{"formula": "OZr", "sg": "P63/mcm", "case": "no spin", "xc": "r²SCAN", "volume [Å³ per atom]": 12.8, "measured": "OZr (Fm-3m): volume 12.33 Å³/atom (diffraction)"}
{"formula": "trilayer nickelate La4Ni3O8", "xc": "r2SCAN+U", "formation energy [eV per atom]": -2.72}
{"formula": "Be17Ru2", "sg": "P-6m2", "xc": "the RPA on the volume (on r2SCAN's orbitals)", "volume by the RPA [Å³ per atom]": 8.58}
{"formula": "BaZr4Si2", "sg": "P42/mnm", "xc": "r²SCAN", "density [g/cm³]": 5.47, "energy above competing phases [meV/atom]": 389, "cohesive energy [eV/atom]": 5.20, "states at Fermi level [per eV per atom]": 0.69}
{"formula": "CrV2O6", "sg": "P42/mnm", "xc": "r2SCAN+U", "largest atomic moment [μB]": 2.30, "magnetisation [T]": 0.53, "size of the spin polarisation at Fermi level [%]": 100, "lead of parallel spins over the best other order [meV per magnetic atom]": 34}
{"formula": "Sc2Nb3VN6", "sg": "P63/mcm", "xc": "GGA-PBEsol", "net magnetic moment [μB per atom]": 0.17}
{"formula": "CSnV3", "sg": "Pm-3m", "xc": "r²SCAN", "shear modulus [GPa]": 86, "Young's modulus [GPa]": 217}
{"formula": "ordered Ta0.5Nb1.5VSe8S", "sg": "Pm", "xc": "r2SCAN+rVV10", "density [g/cm³]": 6.21, "cohesive energy [eV/atom]": 4.41, "states at Fermi level [per eV per atom]": 0.145}
{"formula": "AlCu3Ga4N4V12 (110) surface", "sg": "P1", "xc": "r²SCAN", "surface energy [J/m²]": 2.54}
{"formula": "AsNdOTc", "sg": "P4/nmm", "xc": "r²SCAN", "density [g/cm³]": 7.75, "energy above competing phases [meV/atom]": -15, "states at Fermi level [per eV per atom]": 0.30}
{"formula": "Ca2La4N6Ni3", "sg": "I4mm", "xc": "r²SCAN", "volume [Å³ per atom]": 16.7}
{"formula": "MgNPS2", "sg": "P21/c", "xc": "r2SCAN+rVV10", "volume [Å³ per atom]": 18.0}
{"formula": "CoMoN3Sr", "sg": "P21/c", "xc": "r²SCAN", "volume [Å³ per atom]": 14.6}
{"formula": "F7Na2Os", "sg": "P-3", "xc": "r²SCAN", "remark": "the magnetic order is undecided", "largest atomic moment [μB]": 1.42, "magnetisation [T]": 0.00, "lead of parallel spins over the best other order [meV per magnetic atom]": -1}
{"formula": "Ba3BiSnO4", "sg": "P4/nmm", "case": "no spin", "xc": "r²SCAN", "volume [Å³ per atom]": 21.6}
{"formula": "CaCuNiTe3", "sg": "Pm", "xc": "r²SCAN", "formation energy [eV per atom]": -0.67}